First-principles data

Calculations on antiperovskite Lu3InN (space group Pm-3m) with WC yield an energy of formation of -1.1 eV per atom.
Calculations on CoPt2Fe (space group P4/mmm, no. 123) with DFT-PBEsol yield a calculated band gap of 0.0 eV.
Calculations on TaLaO4 (space group P2/c, no. 13) with MACE-MPA-0 (machine-learned potential) yield a bulk modulus of 134 GPa.
Calculations on Al2Pt6Gd2P (space group Amm2, no. 38) with PBE+U yield a calculated gap between filled and empty bands at the mesh's k-points, which can be wider than the band gap (0 if under 0.1 eV) of 0.00 eV.
Calculations on NbHfSr2O6 (space group P4/mmm, no. 123) (external pressure of 9 GPa) with DFT-PBEsol yield a volume of 13 Å³ per atom.
With GFN1-xTB (tight binding), we obtain for Si3Ge2Sn (space group P3m1, no. 156) ((0001) biaxial strain, ε = +1.2%) a volume of 25 Å³ per atom.
With PBE+D3(BJ), we obtain for W3MoSe12 (space group P4) (at 4 GPa) a change in volume of -12.55 %.
Calculations on NiO (space group R-3m, no. 166) ((0001) biaxial strain, ε = +1.5%) with DFT-PBE yield a volume of 9 Å³ per atom. Experiment gives unstrained NiO (Fm-3m) a volume of 9.12 Å³/atom (diffraction).
With PET-OMat-S (machine-learned potential), we obtain for HfSiSe (space group P4/nmm, no. 129) a volume of 18 Å³ per atom. As measured, HfSiSe (P4/nmm) has a volume of 18.27 Å³/atom (diffraction).
Calculations on ZrHfO4 (space group C2/m, no. 12) ((010) biaxial strain, ε = -1%) with DFT-PBE yield a lattice constant a of 11.84 Å, a lattice constant b of 3.639 Å, a lattice constant c of 6.183 Å, a density of 8.452 g/cm³, a mean distance to the nearest neighbour of 2.187 Å and a shortest distance from Hf to its first shell of neighbours of 2.185 Å.
With SevenNet-0 (machine-learned potential), we obtain for Ru2Hf2AsP (space group P-6, no. 174) ((0001) biaxial strain, ε = -2%) an energy relative to the unstrained cell of 6.420 meV/atom and a mean in-plane stress, positive in tension of -3.334 GPa.
Calculations on Sn4In3Au (space group C2/m, no. 12) with DFT-PBE yield a volume of 29 Å³ per atom.
With DFT-PBEsol, we obtain for WS3 (space group Pm-3m, no. 221) a bulk modulus of 104 GPa.
Calculations on BN (space group Fmm2, no. 42) with DFT (LDA) yield a lowest optical phonon at the zone centre (negative if imaginary) of 761.5 cm⁻¹.
Calculations on CuO (space group P63/mmc, no. 194) with DFT-r2SCAN yield a density of 5.218 g/cm³, a mean distance to the nearest neighbour of 1.836 Å, a lattice constant a of 3.180 Å, a lattice constant c of 17.34 Å and a mean distance from the O site to its first shell of neighbours of 2.176 Å. Measurements on CuO (monoclinic, C2/c) find a density of 6.45 g/cm³ (293 K).
With DFT-PBEsol, we obtain for Cr2Mo2CN3 (space group P3m1, no. 156) (remark: doubtful) a density of states within about 0.2 eV of the Fermi level of 0.479 states/eV per atom.